Ni₂Na₂CS (P4mm) / DFT-LDA / density of states within about 0.2 eV of the Fermi energy 0.447 states/eV per atom
In (I4/mmm), at a pressure of 3 GPa / DFT (PBE) / density of states within about 0.2 eV of the Fermi energy 0.447 states/eV per atom / mean carrier speed at the Fermi energy 15.10 10⁵ m/s / free-carrier plasma energy averaged over all directions 10.73 eV / ω_p (basal plane) 10.90 eV / unscreened plasma frequency along c 10.36 eV / direction-averaged ρλ 6.941 10⁻¹⁶ Ω m² [measured: In (I4/mmm) at ambient pressure: plasma energy 10.9 eV (unrestricted Drude plus two-Lorentz fit)]
ZnPbSiS₄ (R3m), (0001) plane strained biaxially by -0.5% / PBE+D3(BJ) / density of states within about 0.2 eV of the Fermi energy 0.248 states/eV per atom / strain energy per atom 0.473 meV/atom / average in-plane stress (tensile positive) -0.602 GPa
PbHf₂C MAX phase / r2SCAN meta-GGA / density of states within about 0.2 eV of the Fermi energy 0.351 states/eV per atom
Zn₂C (Pnnm), in the Cu₂C lattice / DFT (PBEsol) / density of states within about 0.2 eV of the Fermi energy 0.088 states/eV per atom
NiHfGeSi (Pm), (001) plane strained biaxially by -1.2% / DFT (PBE) / density of states within about 0.2 eV of the Fermi energy 0.525 states/eV per atom / average in-plane stress (tensile positive) -2.021 GPa
AlCo₂LiO₄ (C2/m) / DFT (PBE) / density of states within about 0.2 eV of the Fermi energy 0.409 states/eV per atom / spin polarization P close to the Fermi level -100 % / largest local magnetic moment (spin contribution) 2.459 μ_B
Nb₄HfC₅ (R3̄m), (0001) plane strained biaxially by +2.4% / DFT (PBEsol) (remark: doubtful) / density of states within about 0.2 eV of the Fermi energy 0.242 states/eV per atom
δ-SnAu, under uniaxial strain of -1% in the [112̄0] direction / DFT (PBEsol) / density of states within about 0.2 eV of the Fermi energy 0.321 states/eV per atom / mean carrier speed at the Fermi energy 11.41 10⁵ m/s / strain energy per atom 0.037 meV/atom / axial stress under uniaxial loading (tensile positive) -0.207 GPa
InCo₂As (P2₁), in the Co₂InSb lattice / r2SCAN meta-GGA (remark: doubtful: the average over energy may be far from the value at the Fermi level itself, and can even change the other way) / density of states within about 0.2 eV of the Fermi energy 0.486 states/eV per atom
Ti₂CN (P4/mmm) / WC / density of states within about 0.2 eV of the Fermi energy 0.318 states/eV per atom / mean carrier speed at the Fermi energy 5.928 10⁵ m/s
NbHfN₂ (P6̄m2), in the HfMoN₂ lattice / DFT-LDA / density of states within about 0.2 eV of the Fermi energy 0.301 states/eV per atom / mean carrier speed at the Fermi energy 4.970 10⁵ m/s